Computed values

Formula & Space group & Case & Method & net magnetization [μB per atom] & experimental value \\
\hline
Li₂MgMn₃O₈ & #166 & - & GGA-PBEsol & 0.6 & Li2MgMn3O8 (P4332): net moment 0.643 μB/atom (roughly, at 1.8 K, by magnetisation measurements, on a polycrystal) \\
hexagonal Laves phase TiFe₂ & - & (11-20) in-plane biaxial strain of +1% & GGA-PBEsol & 0.4 & - \\